Calculated properties

* YFe8Co4 (I4/mmm): r2SCAN meta-GGA cell volume per atom 12.9 Å^3/atom
* NaBeAs (Pnma): HSEsol cell volume per atom 15.8 Å^3/atom; vs experimental value: NaBeAs (P63/mmc): volume 18.85 Å³/atom (diffraction)
* ZnCoSeS (I2_12_12_1): r2SCAN meta-GGA cell volume per atom 20.4 Å^3/atom
* Mg2Si (P-62m): DFT (PBE) cell volume per atom 19.7 Å^3/atom; vs experimental value: Mg2Si (Fm-3m): volume 21.34 Å³/atom (diffraction)
* BaCu2As2 (I4/mmm): HSEsol cell volume per atom 19.4 Å^3/atom
* CoAsO4 (Imma): r2SCAN+U cell volume per atom 10.7 Å^3/atom
* ZnPdO3 (R3c): vdW-DF-cx cell volume per atom 10.4 Å^3/atom
* MgFe2TeCl4 (C2): r2SCAN+U+rVV10 cell volume per atom 22.4 Å^3/atom
* CsTl2PbCl5 (Cc), no spin: DFT (PBE) cell volume per atom 37.8 Å^3/atom
* SrTiAs2O6 (R-3): r2SCAN meta-GGA cell volume per atom 13.8 Å^3/atom
* Mn3(PO4)2 (R-3m): r2SCAN+U cell volume per atom 10.8 Å^3/atom; vs experimental value: Mn3(PO4)2 (P21/c): volume 12.00 Å³/atom (diffraction)
* Ir2RuSi (I4/mcm): r2SCAN meta-GGA cell volume per atom 13.6 Å^3/atom
* CrVBr4 (C2/c): r2SCAN+U cell volume per atom 27.2 Å^3/atom
* K2PtAs2 (Cmmm): DFT (PBE) cell volume per atom 28.8 Å^3/atom
* Fe4O5 (P1): r2SCAN+U cell volume per atom 11.1 Å^3/atom; vs experimental value: Fe4O5 (Cmcm): volume 9.94 Å³/atom (diffraction)
* NiMnTiO4 (Imma): r2SCAN meta-GGA cell volume per atom 10.8 Å^3/atom
* CsNiCrCl6 (Cmc2_1): r2SCAN+rVV10 cell volume per atom 25.2 Å^3/atom
* Cs2NaEuBr6 (Fm-3m): r2SCAN+rVV10 cell volume per atom 36.1 Å^3/atom
* CoTaO4 (C2/m): r2SCAN+U cell volume per atom 11.7 Å^3/atom
* Li3BN2 (C2/m): r2SCAN+rVV10 cell volume per atom 9.1 Å^3/atom; vs experimental value: Li3BN2 (P42/mnm): volume 9.45 Å³/atom (diffraction)
* TaIr2Zn (Fm-3m): DFT (PBE) cell volume per atom 15.3 Å^3/atom
* NaAgZr2F11 (P-1): DFT (PBE) cell volume per atom 16.0 Å^3/atom; vs experimental value: volume 14.99 Å³/atom (diffraction)
* AgRhO3 (Im-3): DFT (PBE) cell volume per atom 11.2 Å^3/atom
* Ti2Pb2C (P63/mmc): r2SCAN meta-GGA cell volume per atom 18.9 Å^3/atom
* ThIrC6 (P6/mmm): r2SCAN+rVV10 cell volume per atom 12.0 Å^3/atom
* CsCoSnO4 (Pmmn): r2SCAN+rVV10 cell volume per atom 15.6 Å^3/atom
* NaMn2Cl6 (C2/m): r2SCAN+U cell volume per atom 23.9 Å^3/atom
* C28P20S9 (P3), no spin: r2SCAN+rVV10 cell volume per atom 15.8 Å^3/atom
* Bi2SeS2 (P-3m1): r2SCANh cell volume per atom 28.4 Å^3/atom
* kotulskite (PdTe) (P6_3/mmc): r2SCAN+rVV10 cell volume per atom 21.4 Å^3/atom; vs experimental value: volume 21.17 Å³/atom (diffraction)
* MnS2 (Fd-3m): r2SCAN+rVV10 cell volume per atom 18.2 Å^3/atom; vs experimental value: MnS2 (Pa-3): volume 18.76 Å³/atom (diffraction)
* LaIr2Si (Cmcm): r2SCAN meta-GGA cell volume per atom 19.0 Å^3/atom